| Crystal | Space group | Method | Average volume per atom [Å³ per atom] | lab value |
|---|---|---|---|---|
| VRu4Be3 | Im-3m, cubic | DFT (LDA) | 11.0 | - |
| MnTi2Te6 | P-3m1, trigonal | r²SCAN+rVV10 | 27.2 | - |
| KTl2Ag3S3 | P21/m, monoclinic | r²SCAN+rVV10 | 25.0 | - |
| Li2ZnF4 | Fd-3m, cubic | DFT (r2SCAN) | 10.1 | - |
| TiV2C3 | P-3m1, trigonal | DFT (r2SCAN) | 9.3 | - |
| Hf3Ru3Ge2Sb | P-62m, hexagonal | DFT (r2SCAN) | 17.1 | - |
| tungsten(VI) dichloride dioxide | Fmm2, orthorhombic | DFT-PBE | 23.9 | - |
| BaGaSn | P63/mmc, hexagonal | DFT (r2SCAN) | 31.9 | - |
| omega-titanium | - | DFT (r2SCAN) | 17.0 | Ti (P63/mmc): volume = 17.66 Å³/atom (diffraction) |
| BiCdO2I | Cc, monoclinic | r²SCAN+rVV10 | 21.4 | - |
| LaRhTe | P63mc | DFT (r2SCAN) | 24.5 | - |
| CrIrPt2 | P4/mmm, tetragonal | DFT (r2SCAN) | 14.4 | - |
| copper(II) metaphosphate | I4122, tetragonal | DFT-PBE | 27.8 | CuP2O6 (C2/c): volume = 11.86 Å³/atom (diffraction) |
| PdSiBr8 | P-1, triclinic | r²SCAN+rVV10 | 29.9 | - |
| CsSbF6 | R-3 | hybrid DFT (HSE06) | 19.9 | volume = 18.62 Å³/atom (diffraction) |
| LaSn2 | P6/mmm, hexagonal | DFT-PBE | 30.7 | - |
| rhenium diboride | P6/mmm, hexagonal | DFT (r2SCAN) | 8.6 | ReB2 (P63/mmc): volume = 9.08 Å³/atom (diffraction) |
| MnVI4 | Imma, orthorhombic | r²SCAN+rVV10 | 32.5 | - |
| Cs2CuGaCl6 | Imm2 | r²SCAN+rVV10 | 25.8 | - |
| YbOsPtB2 | C2/c, monoclinic | DFT (r2SCAN) | 14.8 | - |
| H3B7O9 | C2 | DFT-PBE | 27.4 | - |
| FeAu3 | P4/mmm, tetragonal | DFT (r2SCAN) | 16.6 | - |
| manganese iodide | Pbcn, orthorhombic | r²SCAN+U+rVV10 | 33.0 | - |
| Si2O3Br2 | P-4, tetragonal | DFT (r2SCAN) | 28.9 | - |